xenotime-type LuPO<sub>4</sub>
functional: DFT (r2SCAN)
net magnetic moment μ: 0.00 μB/atom

SiAsS (No. 2)
functional: r2SCANh
E<sub>f</sub>: -0.38 eV per atom

KNaCdP<sub>2</sub>O<sub>7</sub> (No. 14)
functional: DFT (r2SCAN)
elongation of the equilibrium crystal habit: 1.53
flatness of the Wulff polyhedron: 1.15
fraction of the Wulff shape covered by the predominant {hkl} family: 37 %
mean surface energy of the equilibrium morphology: 0.483 J m⁻²
formation energy at a particle size of 5 nm: -2.231 eV per atom

CuSbSe (No. 62)
functional: r2SCAN+rVV10
volume: 24.4 Å³/atom

Mn<sub>7</sub>As<sub>10</sub>O<sub>18</sub>Br<sub>8</sub> (No. 2)
functional: r2SCAN+U+rVV10
volume: 18.2 Å³/atom

GdFe<sub>3</sub>Al<sub>9</sub> (No. 12)
functional: DFT (r2SCAN)
net magnetic moment μ: 0.17 μB/atom

rutile SnO<sub>2</sub>(110) slab
functional: r2SCAN+rVV10
EA (semi-local DFT): 6.30 eV
ionization potential (semilocal DFT): 8.32 eV
experimental value: SnO2 (P42/mnm): electron affinity 4.8 eV, ionisation energy 8.6 eV

Sm<sub>4</sub>Cu<sub>5</sub>P<sub>7</sub>(101) slab (No. 121)
functional: DFT (r2SCAN)
surface energy γ: 0.91 J m⁻²

double perovskite Ba<sub>2</sub>NiWO<sub>6</sub>(111) slab
functional: r2SCAN+U
CO adsorption energy at a metal or metalloid cation site: -0.57 eV

RhGa3 (P42/mnm), interstitial H
functional: DFT (r2SCAN)
binding energy of a single interstitial H atom: -0.14 eV
relaxation volume Ω<sub>rel</sub> of an interstitial hydrogen atom: 0.8 Å3
change in total magnetic moment of the cell on adding one H atom: 0.00 μ_B

Y2ScN3 (P-3m1)
functional: DFT (r2SCAN)
ρ: 5.41 g/cc
energy above the convex hull of competing phases: 51 meV/atom
energy of cohesion: 6.42 eV per atom

Li<sub>2</sub>PtSb(110) slab (No. 216)
functional: r2SCAN+rVV10
surface energy γ: 0.92 J m⁻²

Rb<sub>2</sub>KGdI<sub>6</sub> (No. 5)
functional: r2SCAN+U, at the ground state's structure
estimated energy of the trivalent cerium 5d state below the bottom of the conduction band: 0.73 eV

ZrBeB (No. 187)
functional: DFT (r2SCAN)
volume: 11.7 Å³/atom

Hf<sub>5</sub>Sb<sub>3</sub>(10-10) slab (No. 193)
functional: DFT (r2SCAN)
work function Φ: 4.20 eV

PbTeO3 (P41)
functional: r2SCAN+rVV10
ρ: 7.61 g/cc
energy above the convex hull of competing phases: -11 meV/atom
energy of cohesion: 4.08 eV per atom
experimental value: PbTeO3 (plumbotellurite): density 7.16 g/cm³ (X-ray)

Sc8CoZn2 (C2/m)
functional: DFT (r2SCAN)
remark: the magnetic order is undecided
largest atomic magnetic moment: 1.33 μ_B
μ<sub>0M</sub>: 0.00 T
spin polarization ratio at the Fermi energy (absolute value): 0.00 %
energy of the lowest non-ferromagnetic order relative to the ferromagnetic state: -2 meV per magnetic atom

Mn<sub>3</sub>Ru<sub>2</sub>Si<sub>3</sub>(10-12) slab (No. 193)
functional: DFT (r2SCAN)
remark: perhaps lowered by a distortion
surface energy γ: 1.38 J m⁻²

CuIr2O6 (P321), (21-31) surface
functional: DFT (r2SCAN)
surface energy γ: 1.58 J m⁻²

ScZr3N4 (Pm-3m), interstitial H
functional: DFT (r2SCAN)
binding energy of a single interstitial H atom: -1.50 eV
relaxation volume Ω<sub>rel</sub> of an interstitial hydrogen atom: 3.0 Å3
change in total magnetic moment of the cell on adding one H atom: 0.00 μ_B

Sc5SbAs2 (Pnma)
functional: r2SCAN+rVV10
volume: 21.0 Å³/atom

Ba(IO3)2·H2O (C2/c)
functional: r2SCAN+rVV10
volume: 14.5 Å³/atom
experimental value: volume 14.91 Å³/atom (diffraction)

alpha′-Ga<sub>2</sub>S<sub>3</sub> (No. 9)
functional: DFT (r2SCAN)
volume: 22.0 Å³/atom
experimental value: volume 21.34 Å³/atom (294 K, diffraction)

Ba<sub>12</sub>V<sub>4</sub>O<sub>19</sub> (No. 12)
functional: hybrid DFT (HSE06)
computed band-gap energy: 0.00 eV